Calculated properties

According to MS2, Sn2Sb2Te5 in P-1 (P-1 order with 50% unlike pairs) (remark: doubtful: it includes the strain energy of another functional's geometry) has a ΔHf of -0.16 eV per atom.
At the r2SCAN+rVV10 level, NbWS3Se in P3m1 (remark: doubtful: it includes the strain energy of another functional's geometry) shows a ΔHf of -1.02 eV per atom.
At the PBEsol level, LiRu3Si2 in P6/mmm shows a ΔHf of -0.04 eV per atom.
At the SevenNet-l3i5 (machine-learned potential) level, rock salt lanthanum nitride shows a ΔHf of -1.37 eV per atom. Experiment gives it a formation enthalpy of -71.5 kcal/mol (298 K).
At the PBE+rVV10L level, ordered Hf0.5Zr0.5N in Pmmn (remark: doubtful: it includes the strain energy of another functional's geometry) shows a ΔHf of -1.82 eV per atom.
According to SevenNet-0 (machine-learned potential), CuCo2Pd in P4mm has a ΔHf of 0.04 eV per atom.
At the PBE+D3 level, Cs4SnPI3 in P-6m2 shows a ΔHf of -1.13 eV per atom.
According to r2SCAN, W2Ta2Ge3Si5 in Pm has a ΔHf of -0.19 eV per atom.
At the SevenNet-l3i5 (machine-learned potential) level, Ni7AuIn4 in P2/m shows a ΔHf of -0.09 eV per atom.
According to PET-OMat-S (machine-learned potential), HfAu2 in I4/mmm has a ΔHf of -0.61 eV per atom.
According to PBE+U, Ba3YNiO6 in R-3c has a ΔHf of -2.79 eV per atom.
At the rev-vdW-DF2 level, PbSiCSn in P3m1 (remark: doubtful: it includes the strain energy of another functional's geometry) shows a ΔHf of 0.40 eV per atom.
At the PBE level, CoNiB in Fmmm (remark: doubtful: it includes the strain energy of another functional's geometry) shows a ΔHf of -0.25 eV per atom.
At the PBE level, SnWO5 in I4mm shows a ΔHf of -1.72 eV per atom.
At the LDA level, PtNiSi2 in Pmn21 (remark: doubtful: it includes the strain energy of another functional's geometry) shows a ΔHf of -0.63 eV per atom.
According to r2SCAN, WTi3Si2Ge2 in Pmm2 has a ΔHf of -0.32 eV per atom.
At the PBE level, Co3IrSi4 in R3 (remark: doubtful: it includes the strain energy of another functional's geometry) shows a ΔHf of -0.56 eV per atom.
According to PBE, KNbO3 in Pm-3m has a ΔHf of -2.53 eV per atom. In the lab, KNbO3 (orthorhombic perovskite, Amm2) shows a formation enthalpy of -1336 kJ/mol, or -2.769 eV/atom (powder, 298 K, oxide melt solution calorimetry with thermochemical cycle).
At the PET-OMat-S (machine-learned potential) level, AuSn8Sb in C222 shows a ΔHf of 0.01 eV per atom.
At the optB88-vdW level, CaZnO2 in I41/amd shows a ΔHf of -2.63 eV per atom.
According to PBEsol, In2GaP3 in P3m1 (remark: doubtful: it includes the strain energy of another functional's geometry) has a ΔHf of -0.24 eV per atom.
At the MACE-MPA-0 (machine-learned potential) level, ZrCo2H4 in I41/a shows a ΔHf of -0.27 eV per atom.
According to MACE-MPA-0+D3(BJ) (machine-learned potential), ScIn3O6 in R3 has a ΔHf of -2.27 eV per atom.
At the SevenNet-0 (machine-learned potential) level, KP2 in Fd-3m shows a ΔHf of 0.05 eV per atom.
According to SevenNet-0 (machine-learned potential), TiNbFe4 in F-43m has a ΔHf of -0.28 eV per atom.
At the rev-vdW-DF2 level, ZrTaNbN3 in Imm2 (remark: doubtful: it includes the strain energy of another functional's geometry) shows a ΔHf of -1.47 eV per atom.
At the PBE level, In2PAs in R3m shows a ΔHf of -0.23 eV per atom.
According to PBEsol, ordered MnSe0.5Te0.5 in P-6m2 (remark: doubtful: it includes the strain energy of another functional's geometry) has a ΔHf of -0.14 eV per atom.
According to r2SCAN, BaSrPd4Sb4 in C2/m (remark: doubtful: it includes the strain energy of another functional's geometry) has a ΔHf of -0.84 eV per atom.
According to PBEsol, Zr4HfO10 in R-3m has a ΔHf of -3.48 eV per atom.
According to PBE+D3(BJ), PtSnS2Se2 in P3m1 has a ΔHf of -0.41 eV per atom.
According to SevenNet-l3i5 (machine-learned potential), ScAlN2 in P4/mmm has a ΔHf of -1.43 eV per atom.